According to r²SCAN, the dilute limit of Sb doping in Y₂Ge₅ (yttrium germanide) (Pmmn, No. 59) has a Sb solution enthalpy of -0.71 eV, an E_sol(Sb) at the solubility limit of 0.02 eV and a change in supercell volume due to one Sb atom of 7.4 Å^3.
According to r2SCAN+rVV10, In3SbTe2 (Immm) (remark: 64% if the elements aren't told apart) has an area fraction of the dominant facet family in the Wulff shape of 50 %.
According to r²SCAN, Ca₂LuSbO₆ (R-3, No. 148) has a density of 6.02 g/cc, a ΔE vs. competing phases of 27 meV/atom and a cohesive energy E_c of 5.73 eV/atom.
According to r2SCAN+rVV10, a (001)-oriented Zn₂SiSe₄ surface (I-4, No. 82) has a surface energy of 0.63 J/m^2.
According to r²SCAN, intermetallic CaPdZn (Imma, No. 74) has a ΔH_f of -0.60 eV/atom.
At the r²SCAN level, KBiO₂ (potassium bismuth oxide) (C2/c, No. 15) shows a magnetic moment of 0.00 μ_B/atom.
According to HSE06, HoVO₃ (holmium vanadium oxide) (Pnma, No. 62) (remark: 4f moments left out; the magnetic order is undecided) has a largest local moment of 1.51 Bohr magnetons. As measured, it has an ordered moment of 3 μB (distorted perovskite, for Ho, 4.2 K, neutron diffraction).
According to r²SCAN, Cd5TeS4 (I-4m2) has a ΔH_f of -0.74 eV/atom.
At the r²SCAN level, ThCr2Si2-type LaCo₂Si₂ shows a largest local moment of 0.77 Bohr magnetons, a magnetic polarization J of 0.00 T, an unsigned degree of spin polarisation at E_F of 0.00 % and a magnetic energy difference ΔE = E_other − E_FM (lowest-energy other order) of -11 meV per magnetic atom.
According to r²SCAN, intermetallic Zr₂NiGa₃ (P2/m, No. 10) has a magnetic moment of 0.00 μ_B/atom.
At the r2SCAN+rVV10 level, LaPrCr₂O₆ (lanthanum praseodymium chromium oxide) (Pmc2₁, No. 26) shows an electron effective mass m* of 1.04 m_0.
According to QSGW with the vertex, AlSb (aluminum antimonide) (F-43m, No. 216) has an E_g (QSGW with vertex corrections) of 2.05 eV and a vertex-corrected QSGW direct band gap of 2.43 eV. In the lab, AlSb (F-43m) shows a band gap of 1.6 eV (300 K) and a smallest direct gap of 2.3 eV (zincblende, 0 K, at zone centre).
According to r²SCAN, Sr₄IrO₆ (strontium iridium oxide) (R-3c, No. 167) has a shear modulus G of 51 GPa and a Young's modulus (Y) of 133 GPa.
At the LDA level, Heusler Ni₂ZrGa shows a density of 8.67 g/cc, a ΔE vs. competing phases of 61 meV/atom and a density of states at the Fermi level of 0.82 per eV per atom.
According to r2SCAN+U+rVV10, the (011) surface of CuMg2V2O8 (P21/c) has a surface energy of 1.16 J/m^2.
At the r²SCAN level, ScZr3N (Pm-3m) shows a volume per atom of 19.1 A^3/atom.
According to r2SCAN+rVV10, Ca2HfO4 (Pbam) has an α_V/3 at room temperature (r2SCAN, full QHA) of 9.7 ppm/°C, a percentage of the positive CTE contribution offset by negative-Grüneisen modes at room temperature (r2SCAN) of 0.00 %, a min. directional CLTE (r2SCAN, 300 K) of 8.1 ppm/°C and a r2SCAN linear thermal expansion coefficient (LTEC) along the direction of maximum expansion at room temperature of 9.9 ppm/°C.
At the r²SCAN level, Li₂C₂N₈·2H₂O (P-1, No. 2) shows a r2SCAN-calculated ε_inf of 2.50.
At the HSE06 level, GeV₂O₆ (P4₂/mnm, No. 136) shows a volume per atom of 9.5 A^3/atom.
At the r²SCAN level, a (111)-oriented FeSi₂₆C₂₇ surface (F-43m, No. 216) shows a surface energy of 3.21 J/m^2.
At the r²SCAN level, CaFe2SiC (Cmcm) shows a ΔH_f of -0.15 eV/atom.
According to r²SCAN, a (111)-oriented intermetallic VZn₂Al surface (P4/mmm, No. 123) has a surface energy of 1.81 J/m^2.
According to r2SCAN+rVV10, Ag (Fm-3m) has a magnetic moment of 0.00 μ_B/atom.
According to r2SCAN+U, Lu₂MnZrO₆ (lutetium manganese zirconium oxide) (P2₁/c, No. 14) has a magnetic moment of 0.00 μ_B/atom.
At the r²SCAN level, Ag₂HgGeSeS₃ (Pc, No. 7) shows a shear modulus G of 14 GPa and a Young's modulus (Y) of 39 GPa.
According to r²SCAN, a (001)-oriented intermetallic Cr₃Au₅ surface (Cmmm, No. 65) has a r²SCAN adsorption energy of H of -0.182 eV.
At the RPBE level, a (110)-oriented intermetallic NdMg₃ surface (Fm-3m, No. 225) shows a RPBE-calculated hydrogen adsorption energy ΔE_H* of -0.454 eV, an E_ads of CO (RPBE) of -1.55 eV and a relative adsorption energy E_ad(H) − E_ad(CO) at the RPBE level of 1.10 eV.
At the HSE06+D3 level, Bi₈Se₃S₉ (P-1, No. 2) shows a magnetic moment of 0.00 μ_B/atom.
According to GGA-PBEsol, C14 Laves phase ZrTc₂ has a density of 9.54 g/cc, a ΔE vs. competing phases of -40 meV/atom and a density of states at the Fermi level of 1.01 per eV per atom.
According to r2SCAN+rVV10, KPrF₄ (potassium praseodymium fluoride) (Pnma, No. 62) (remark: 4f moments left out) has a magnetic moment of 0.00 μ_B/atom.
At the r2SCAN+rVV10 level, intermetallic La₃Pd₂Cu₉ (Immm, No. 71) shows a ΔH_f of -0.25 eV/atom.
At the HSE06 level, MgZnO₂ (magnesium zinc oxide) (P3m1, No. 156) shows a calculated band gap of 3.53 eV. In experiments on MgZnO2 (alloy, P63mc), the band gap is 4.5 eV (film).